Pt2PdSn (P4/mmm) / HSE03 / density of states within about 0.4 eV of the Fermi energy: 0.231 states/eV per atom
SrCdCu₄O₆ (Pmm2), +3.6% equibiaxial strain in (001), other strain components zero / WC / density of states within about 0.4 eV of the Fermi energy: 0.331 states/eV per atom
CaMgPtGaO₆ (R3) / r²SCAN-L / density of states within about 0.4 eV of the Fermi energy: 0.492 states/eV per atom / enthalpy of mixing ΔH_mix from the R3 end members Mg₂PtGaO₆ and Ca₂PtGaO₆: 44.17 meV atom⁻¹
Nb₃W (Pm-3n) / vdW-DF3-opt1 / density of states within about 0.4 eV of the Fermi energy: 1.221 states/eV per atom
HgBiSb (P3m1) / AM05 / density of states within about 0.4 eV of the Fermi energy: 0.394 states/eV per atom / highest Γ-point phonon frequency of the simulation cell: 126.7 cm^-1 / enthalpy of mixing ΔH_mix from the P-3m1 end members HgSb₂ and HgBi₂: -0.643 meV atom⁻¹
NbPtSi (Pnma) / MGGAC / density of states within about 0.4 eV of the Fermi energy: 0.522 states/eV per atom
HfPd₂ (Fmmm) / DFT-PBEsol / density of states within about 0.4 eV of the Fermi energy: 0.549 states/eV per atom
Y₆InBiO₂ (Fm-3m) / DFT (LDA) / density of states within about 0.4 eV of the Fermi energy: 0.777 states/eV per atom / enthalpy of mixing ΔH_mix from the Pm-3m end members Y₃InO and Y₃BiO: 4.956 meV atom⁻¹
Hg₂SnGeAs₄ (I-42m) / DFT-PBEsol / density of states within about 0.4 eV of the Fermi energy: 0.198 states/eV per atom / G_Hill: 21.56 GPa / E_VRH: 57.52 GPa / c11: 76.06 GPa / c12: 47.34 GPa / c13: 48.44 GPa
MnGa₄ (Im-3m), -1% biaxial strain parallel to (111) / DFT (r2SCAN) / density of states within about 0.4 eV of the Fermi energy: 0.242 states/eV per atom / highest Γ-point phonon frequency of the simulation cell: 354.6 cm^-1 / highest spin moment of any atom: 1.899 μ_B / E(ε) − E(0): 2.307 meV atom⁻¹ / ⟨σ_∥⟩ (tension positive): -2.162 GPa [expt.: unstrained MnGa4 (cubic PtHg4 type, Im-3m): ordered moment = 0.8 μB (for Mn, 1.5 K, neutron powder diffraction)]
TaPt₄ (I4/m) / WC / density of states within about 0.4 eV of the Fermi energy: 0.990 states/eV per atom
In₆S₂Se₂Te₅ (C2/m), at the lattice parameters of Sb₆S₂Se₂Te₅ / vdW-DF-cx / density of states within about 0.4 eV of the Fermi energy: 0.304 states/eV per atom
Ga₄AlInN₂As₄ (P1) / DFT-PBEsol / density of states within about 0.4 eV of the Fermi energy: 0.065 states/eV per atom / G_Hill: 45.47 GPa / E_VRH: 115.7 GPa / highest Γ-point phonon frequency of the simulation cell: 638.9 cm^-1 / enthalpy of mixing ΔH_mix from the Cm end members Ga₂AlNAs₂ and Ga₂InNAs₂: 5.438 meV atom⁻¹ / ν (Hill average): 0.272
InGeGaTe₃ (Fmm2) / DFT-PBEsol / density of states within about 0.4 eV of the Fermi energy: 0.376 states/eV per atom
ordered In₂.₅Ga₀.₅S₄ (I-4), uniaxial strain ε = +2% along [110] / v2-sregTM / density of states within about 0.4 eV of the Fermi energy: 0.260 states/eV per atom
Sc₃SiC (Pm-3m) / TPSS / density of states within about 0.4 eV of the Fermi energy: 0.437 states/eV per atom